AlAuCs2I6 [P4/mmm, no. 123] was studied in PBE, where its computed band gap Eg equals 0.00 eV.
Within HSEsol, Al2B2N3P [P-6m2] is found to have a computed band gap Eg of 0.72 eV.
Within PBE, FeB-type YPt [Pnma] (-1.2% uniaxial strain along [001]) is found to have a computed band gap Eg of 0.00 eV.
Sn3Ge2C [Imm2, no. 44] was studied in PBEsol, where its computed band gap Eg equals 0.00 eV.
Within PBE, Ge2SSe [R-3m, no. 166] is found to have a computed band gap Eg of 0.00 eV. In the lab, Ge2SSe (alloy, Pnma) shows a band gap of 1.28 eV (optical absorption).
Within GW (G0W0 from PBE), tungstenite (tungsten disulphide) [P6_3/mmc, no. 194] is found to have a computed band gap Eg of 1.47 eV. Measurements on WS2 (P63/mmc) find a band gap of 1.35 eV (indirect, bulk).
Within revPBE, CaRuO3 (calcium ruthenium trioxide) [I4/mcm, no. 140] is found to have a computed band gap Eg of 0.00 eV. In the lab, CaRuO3 (Pnma) shows a band gap of 0 eV (a metal, no gap).
Within r2SCAN, MgCdZn2O4 [Pm] is found to have a computed band gap Eg of 1.27 eV.
Within HSE06@PBE, SnGe2C3 [Cc, no. 9] (Cc ordering) is found to have a computed band gap Eg of 2.21 eV.
Within HSE06, AlGa3N4 [R-3m, no. 166] is found to have a computed band gap Eg of 2.66 eV. As measured, Al0.25Ga0.75N (alloy, amorphous) has an optical gap of 4.1 eV (film, from transmission cutoff near 300 nm, UV-visible transmission).
Within PBE, Bi4GaAl3 [P-43m, no. 215] (-0.5% equibiaxial strain in (001)) is found to have a computed band gap Eg of 0.00 eV.
YAl3N4 [Pm] was studied in WC, where its computed band gap Eg equals 2.15 eV.
Within PBE0@PBE, Zn2MgCd3O6 [P31m, no. 157] (+1% [11-20] uniaxial strain, lateral dimensions fixed) is found to have a computed band gap Eg of 2.46 eV.
Within GW (G0W0 from PBE), Ga3InN4 [Pm, no. 6] is found to have a computed band gap Eg of 1.55 eV. When Ga3InN4 (alloy, P63mc) is measured, the band gap is 2.55 eV (film, 105 nm, 295 K, optical transmission).
VRb4S4 [P-43m, no. 215] was studied in HSE06 (remark: doubtful: the run may have ended in a false, metastable or unconverged electronic or spin state), where its computed band gap Eg equals 0.00 eV.
ZrTiO4 (zirconium titanate) [P-4m2, no. 115] (under 8 GPa pressure) was studied in revPBE, where its computed band gap Eg equals 2.44 eV. Measurements on ZrTiO4 (alloy, Pbcn) at ambient pressure find a band gap of 3.65 eV (diffuse reflectance at room temperature).
Within HSE06@PBE, Zr3GeO8 [I-42m, no. 121] (biaxially strained by +2.4% in the (001) plane, cell otherwise fixed) is found to have a computed band gap Eg of 5.86 eV.
Within PBE, BaSrTi2O6 (BST50) [Amm2, no. 38] (uniaxially strained by +3% along [010]) is found to have a computed band gap Eg of 1.79 eV. In experiments on Ba0.5Sr0.5TiO3 (alloy, Pm-3m), the optical gap is 3.2 eV (film, spin-coated at 8000 rpm on Si, annealed at 850 C, Tauc plot from reflectance).
Within BLYP, NbTaNa2O6 [Fm-3m, no. 225] (uniaxially strained by +2% along [110]) is found to have a computed band gap Eg of 1.82 eV.
Within HSE06@PBE, Zr2N2O [P1] (-3% uniaxial strain along [001]) is found to have a computed band gap Eg of 3.19 eV.
Within LAK, Al2PCl2Br [P2/m, no. 10] (+1.5% shear, axes [001] and [010]) (remark: doubtful: the cell may not be fully relaxed) is found to have a computed band gap Eg of 2.52 eV.
Zr3Ge3N8 [R3, no. 146] (-2% equibiaxial strain in (0001)) was studied in HSE06@PBE, where its computed band gap Eg equals 3.59 eV.
Within r2SCAN, Ti3Mo3C4Si2 [P3m1] is found to have a computed band gap Eg of 0.00 eV.
A 2D form of GaInSSe was studied in PBEsol+D3(BJ), where its computed band gap Eg equals 1.43 eV.
Within WC, WMoP3As [Cm] is found to have a computed band gap Eg of 0.00 eV.
Within PBEsol+D3(BJ), InCuC2O6 [R-3, no. 148] (+0.75% equibiaxial strain in (0001)) is found to have a computed band gap Eg of 0.27 eV.
Ge4SSe2Te [Pm, no. 6] (Pm configuration, 22% heteroatomic pairs) was studied in PBE0@PBE, where its computed band gap Eg equals 1.63 eV.
Within HSE03, MgH2TeO5 [C2/c] is found to have a computed band gap Eg of 3.99 eV.
Pt3ZrSe8 [C2/m, no. 12] was studied in PBE+D3(BJ), where its computed band gap Eg equals 0.00 eV.
MoSTe [P3m1] (+1% biaxial strain in the (0001) plane) was studied in HSE06 (remark: doubtful: the step to a band edge, which was taken from another method's bands, may not hold here), where its computed band gap Eg equals 0.00 eV.
Within r2SCAN, AgYOSe [R3m, no. 160] is found to have a computed band gap Eg of 0.59 eV.
1T'-TaTe2 [C2/m] (-3% uniaxial strain along [100]) was studied in PBE, where its computed band gap Eg equals 0.00 eV. As measured, unstrained TaTe2 (C2/m) has a band gap of 0 eV (metallic, no gap).